According to DFT (PBE), La11Co4In9 (space group Cmmm) has a max. atomic spin moment ms of 0.000 μB.

At the HSE06 hybrid DFT level, MnCd2SeTe2 (space group Imm2, No. 44) shows a max. atomic spin moment ms of 4.472 μB.

According to r2SCAN meta-GGA, ordered MnSe0.5Te0.5 (space group C222, No. 21) (ε_[001] = +2%, uniaxial) has a max. atomic spin moment ms of 4.241 μB.

According to r2SCAN meta-GGA, Mn3ZrSr4O12 (space group Cmmm, No. 65) has a max. atomic spin moment ms of 2.880 μB.

According to r2SCAN meta-GGA, CoMn2Ba2F10 (space group C2/m, No. 12) has a max. atomic spin moment ms of 4.610 μB.

According to r2SCAN meta-GGA, beta-MnO2 (space group P42/mnm, No. 136) (under biaxial strain of -1.5% in the (001) plane, other dimensions fixed) has a max. atomic spin moment ms of 2.344 μB. When unstrained MnO2 (rutile, P42/mnm) is measured, the ordered moment is 2.34 μB (for Mn, neutron scattering).

According to HSEsol, antiferrodistortive TiEuO3 has a max. atomic spin moment ms of 6.673 μB.

According to PBE+U, Cu2MnLi2O4 (space group Cmcm, No. 63) has a max. atomic spin moment ms of 3.990 μB.

According to r2SCAN meta-GGA, MnRb4O3 (space group P-1, No. 2) has a max. atomic spin moment ms of 4.260 μB.

At the r2SCAN meta-GGA level, NiScBO4 (space group Pmc21, No. 26) shows a max. atomic spin moment ms of 1.700 μB.

At the DFT (PBE) level, HgMnBa2S4 (space group P4/mmm, No. 123) (opposite spins on successive (001) layers) shows a max. atomic spin moment ms of 3.714 μB and a ΔE vs. FM start of 34.67 meV per Mn atom.

At the r2SCAN meta-GGA level, gaspéite (NiCO3) shows a max. atomic spin moment ms of 1.681 μB. In the lab, it shows an ordered moment of 1.9 μB (for Ni, at 4.5 K, by neutron diffraction, on a powder).

At the PBE+U level, V2MnNa6F18 (space group P1, No. 1) shows a max. atomic spin moment ms of 2.980 μB.

According to r2SCAN meta-GGA, MnSbO4 (space group C2221, No. 20) has a max. atomic spin moment ms of 3.800 μB.

According to r2SCAN+rVV10, MoVSe3S (space group P3m1, No. 156) (lattice parameters set to WMoSe3S values) has a max. atomic spin moment ms of 0.983 μB.

According to DFT (PBE), CdMnO2 (space group R-3m) (+2.4% biaxial strain in the (0001) plane) has a max. atomic spin moment ms of 4.319 μB, an E(ε) − E(0) of 8.682 meV/atom and a mean in-plane stress (negative in compression) of 4.739 GPa.

At the HSE06 hybrid DFT level, TiCoLa2O6 (space group Fm-3m, No. 225) (remark: doubtful: the run may have ended in a false, metastable or unconverged electronic or spin state) shows a max. atomic spin moment ms of 0.920 μB. In the lab, TiCoLa2O6 (P21/c) shows an ordered moment of 2.88 μB (for Co, 1.5 K, neutron powder diffraction).

According to r2SCAN meta-GGA, BiVCoO6 (space group P42nm, No. 102) has a max. atomic spin moment ms of 2.850 μB.

According to DFT (PBE), Mn2BiScO6 (space group R3, No. 146) (ε_[0001] = +1.2%, uniaxial) has a max. atomic spin moment ms of 3.494 μB.

At the r2SCAN meta-GGA level, AlGaMnO4 (space group Imma, No. 74) shows a max. atomic spin moment ms of 4.500 μB.

At the r2SCAN meta-GGA level, V4CuMn3O12 (space group R-3, No. 148) shows a max. atomic spin moment ms of 4.000 μB.

At the LDA+U level, MnBr2 (space group C2/m, No. 12) (under biaxial strain of +1.6% in the (001) plane, other dimensions fixed) shows a max. atomic spin moment ms of 4.568 μB. Experimentally, unstrained MnBr2 (CdI2 type, P-3m1) has an ordered moment of 5 μB (for Mn).

At the DFT (PBE) level, Zr3Mn4Si6 (space group I4/mmm, No. 139) shows a max. atomic spin moment ms of 1.990 μB.

According to LAK, PbVCs2I6 (space group Fm-3m, No. 225) has a max. atomic spin moment ms of 2.636 μB.

At the PBEsol0 level, V2TiTaO8 (space group Cm, No. 8) (-1% (001) biaxial strain) shows a max. atomic spin moment ms of 1.355 μB.

According to PBE+U, CoCdGd4S8 (space group F-43m, No. 216) has a max. atomic spin moment ms of 6.870 μB.

According to AM05, scheelite-type RuKO4 has a max. atomic spin moment ms of 0.469 μB. In experiments on it, the ordered moment is 0.57 μB (for Ru, 3.5 K, neutron powder diffraction).

At the HSEsol level, BaFe2ZrO6 (space group P4/mmm) shows a max. atomic spin moment ms of 4.234 μB.

According to DFT (PBEsol), MnBaSb2 (space group I4/mmm, No. 139) has a max. atomic spin moment ms of 3.648 μB. Experimentally, MnBaSb2 (I4/mmm) has an ordered moment of 3.95 μB (for Mn, at 4 K, by neutron diffraction, on a single crystal).

At the DFT (PBE) level, ilmenite TiNiO3 (space group R-3, No. 148) (-2.4% (0001) biaxial strain) shows a max. atomic spin moment ms of 1.517 μB, an E(ε) − E(0) of 14.48 meV/atom and a mean in-plane stress (negative in compression) of -9.240 GPa. When unstrained TiNiO3 (trigonal, R-3) is measured, the ordered moment is 2.2 μB (for Ni, 4.2 K).

According to rev-vdW-DF2+U, CoCdSe2 (space group Cm, No. 8) has a max. atomic spin moment ms of 2.529 μB.

At the DFT (PBE) level, ZrFe2SrO6 (space group R32, No. 155) shows a max. atomic spin moment ms of 3.711 μB.